Simulation summary

[DFT-PBEsol] UAs2 in Pnma: volume = 20.6 Å³/atom; vs lab value: UAs2 (P4/nmm): volume = 21.15 Å³/atom (diffraction)
[MS1] Pb2HgO2Cl2 in C2/m: volume = 23.1 Å³/atom
[hybrid DFT (HSE06)] AgBO₂ in C2/c: volume = 12.6 Å³/atom
[DFT (r2SCAN)] Ba3Be3As2PH3 in R3: volume = 18.2 Å³/atom
[hybrid DFT (HSE06)] MgPb3S3Se in Cm: volume = 25.2 Å³/atom
[PBEsol+D3] chalcopyrite ZnSnAs₂ in I4̄2d: volume = 24.3 Å³/atom; vs lab value: volume = 25.04 Å³/atom (diffraction)
[DFT-PBEsol] GeSi₂C₃ in Cm: volume = 11.3 Å³/atom
[DFT (LDA)] Ni₃CuAl₂ in P4/mmm: volume = 11.0 Å³/atom